1. MgZn3SSe3 (Pm), +2% biaxial strain in the (001) plane, other dimensions held: LDA directional harmonic mean hole mass ⟨1/m_h*⟩⁻¹ 0.293 m₀, ΔE vs. the undeformed cell 7.275 meV per atom, half-trace of the in-plane stress tensor (compression negative) 2.729 GPa
2. Hf1 O8 Ti2 W1 (C222), +1% biaxial strain in the (001) plane: GGA-PBEsol average volume per atom 12.4 Å³/atom
3. Al7 Au3 Lu1 (R-3c): GGA-PBE cell length a 8.070 Å, length of lattice vector c 21.06 Å, theoretical density 8.007 g/cm³, average nearest-neighbour interatomic distance 2.648 Å [measured: a = 7.991 Å (single crystal, 295 K, single-crystal X-ray diffraction)]
4. epsilon-Ag3Sn (Pmmn), +3% biaxial strain in the (010) plane: GGA-PBE average volume per atom 20.0 Å³/atom [measured: unstrained Ag3Sn (Pmmn): volume 18.49 Å³/atom (diffraction)]
5. Fe1 Ni2 Rh1 (Fm-3m), on the lattice of FeCoNi2: GGA-PBE (remark: doubtful) spin polarization P close to the Fermi level -35.19 %
6. In3AlN4 (R-3m): GGA-PBEsol calculated energy gap 0.82 eV
7. alpha-disodium molybdate: GGA-PBEsol directional harmonic mean hole mass ⟨1/m_h*⟩⁻¹ 6.270 m₀
8. Ta1 W2 (Fmmm), +1.5% biaxial strain in the (001) plane: EAM (force field) lowest zone-center optical phonon frequency (negative if imaginary) 87.96 cm-1
9. Al1 Ga2 P2 Sb1 (P3m1): RPBE calculated energy gap 0.00 eV
10. La2CdGeO6 (P4/mmm): GGA-PBEsol average volume per atom 13.0 Å³/atom
11. zinc-blende GaP (F-43m), +4.5% shear strain between [110] and [001]: r²SCAN calculated energy gap 1.53 eV [measured: unstrained GaP (sphalerite, F-43m): band gap 2.24 eV (298 K)]
12. Hf1 Mo1 (Cmmm): GGA-PBE average volume per atom 18.4 Å³/atom
13. CuSiP2 (I-42d), +2.4% biaxial strain in the (001) plane: GGA-PBE average volume per atom 18.6 Å³/atom
14. O6 Ru1 Sr2 Ti1 (P4/mmm), on the lattice of Sr2HfRuO6: GGA-PBE average nearest-neighbour interatomic distance 2.190 Å, average distance from the Ti site to its 6 nearest neighbors 2.021 Å
15. HfZr2TiSi8 (Cm): r²SCAN heat of formation -0.59 eV/atom
16. PtCoO2 (R-3m): r²SCAN average volume per atom 10.3 Å³/atom
17. ordered GaP0.5As0.5 (P3m1): GW (G0W0 from PBEsol) calculated energy gap 1.72 eV [measured: GaP0.5As0.5 (alloy, F-43m): band gap 2.0 eV (300 K)]
18. Al1 As2 In6 P5 (R3m): revPBE heat of formation -0.28 eV/atom
19. ordered InP0.75As0.25 (R3m), +1.12% shear strain between [1-100] and [0001]: GFN1-xTB (tight binding) ΔE vs. the undeformed cell 0.201 meV per atom, τ 0.214 GPa
20. Hf1 Mo1 N3 Nb1 (Imm2): vdW-DF-C09 heat of formation -1.45 eV/atom
21. Pd1 Ru1 Zn2 (Pmm2), +1% biaxial strain in the (010) plane: LDA average volume per atom 13.5 Å³/atom
22. Ag1 Al2 Cu1 (P-6m2): GGA-PBEsol elastic stiffness c13 71.72 GPa, elastic stiffness c33 228.2 GPa, elastic stiffness c44 38.09 GPa, Drude plasma energy ħω_p averaged over directions 6.931 eV, bare in-plane plasma frequency ω_p,ab 7.039 eV, ħω_p,c 6.712 eV
23. PdNi6 (R-3): MEAM (force field) lowest zone-center optical phonon frequency (negative if imaginary) 171.2 cm-1
24. In1 Te3 Y1 (Cc): GGA-PBE theoretical density 5.188 g/cm³, average nearest-neighbour interatomic distance 2.853 Å, cell length a 13.45 Å, unit-cell edge length b 7.484 Å, length of lattice vector c 7.947 Å, β (conventional cell) 110.1 degrees
25. Al8 Co3 Ni4 Rh1 (P4/mmm): PET-OMAD-S (machine-learned potential) average volume per atom 11.7 Å³/atom
26. Al8 Pt3 Ti1 (C222), on the lattice of TiCu3Al8: GGA-PBEsol average nearest-neighbour interatomic distance 2.568 Å, average distance from the Pt site to its 10 nearest neighbors 2.591 Å
27. Ru2Rh (Cmcm): r²SCAN cell length a 8.120 Å, unit-cell edge length b 4.688 Å, length of lattice vector c 4.287 Å, theoretical density 12.42 g/cm³, average nearest-neighbour interatomic distance 2.650 Å, smallest first-neighbour distance of rhodium 2.655 Å
28. wurtzite zinc monoselenide (P6_3mc): GW (G0W0 from PBEsol) calculated smallest valence-to-conduction band gap at the same k-point 2.367 eV [measured: band gap 2.8 eV (wurtzite, 300 K, direct)]
29. Ag2 Al1 Cu1 (P4/mmm), at 8 GPa: rSCAN density of states within about 0.2 eV of the Fermi energy 0.262 states/eV per atom, average band velocity magnitude at E_F 11.73 10⁵ m/s
30. Ag1 Os1 S3 (R3c), -1% biaxial strain in the (0001) plane: GGA-PBE strain perpendicular to the (0001) plane 1.722 %
31. ordered GeS0.5Se0.5 (Pmn2_1): r²SCAN (remark: doubtful: it includes the strain energy of another functional's geometry) heat of formation -0.21 eV/atom
32. Bi2 Na2 S3 Se1 (Imm2), +0.8% uniaxial strain along [001]: GGA-PBE average volume per atom 24.9 Å³/atom